First-principles data

| formula | space group | case | method | remark | highest phonon wavenumber at q = 0 (without LO–TO splitting) [cm⁻¹] | experimental value |
|---|---|---|---|---|---|---|
| YSn2N3 | P-3m1, No. 164 | - | HSE06 | without LO-TO splitting | 527 | - |
| PtB | Cmcm, No. 63 | using the NiB cell parameters | HSE06 | without LO-TO splitting | 924 | - |
| rock-salt GaTe | Fm-3m | +2.25% biaxial strain in the (001) plane, other dimensions held | PBEsol | without LO-TO splitting | 103 | unstrained GaTe (monoclinic, C2/m): highest zone-centre phonon = 283.8 cm⁻¹ (angle-resolved polarized Raman) |
| Cu2GaZn3 | P-4m2 | - | PBEsol | without LO-TO splitting | 232 | - |
| SrCaMgGa | F-43m, No. 216 | - | PBEsol | without LO-TO splitting | 192 | - |
| Ti4VMo3C4 | R3m, No. 160 | - | PET-MAD-S 1.6 (machine-learned potential) | without LO-TO splitting | 767 | - |
| antiperovskite Co4N | - | - | PBEsol | without LO-TO splitting | 648 | - |
| InCl2Br | C2/m | - | r²SCAN+D3(BJ) | without LO-TO splitting | 282 | - |
| B20 RuGe | P213 | -3% uniaxial strain along [001], other dimensions held | r²SCAN | without LO-TO splitting | 313 | - |
| In3AsS2 | Immm, No. 71 | using the Sc3AsS2 cell parameters | SevenNet-0 (machine-learned potential) | without LO-TO splitting | 219 | - |
| In2Al2AsBi3 | P3m1, No. 156 | using the In2Al2AsSb3 cell parameters | PBEsol | without LO-TO splitting | 354 | - |
| AgSnSb | F-43m, No. 216 | +2.25% uniaxial deformation along [001], cell otherwise fixed | PET-OMat-S+D3(BJ) (machine-learned potential) | without LO-TO splitting | 111 | - |
| ZrNbSn | I4/mmm, No. 139 | +2% biaxial strain parallel to (110) | PBEsol | without LO-TO splitting | 234 | - |
| L12 Ni3Co | - | - | PBEsol | without LO-TO splitting | 290 | - |
| 1T-TiSe2 | P-3m1, No. 164 | +2.4% uniaxial deformation along [1-100], cell otherwise fixed | rVV10 | without LO-TO splitting | 272 | - |
| MnHfF6 | R-3 | on the lattice of MnTiF6 | PET-OMat-S (machine-learned potential) | without LO-TO splitting | 633 | - |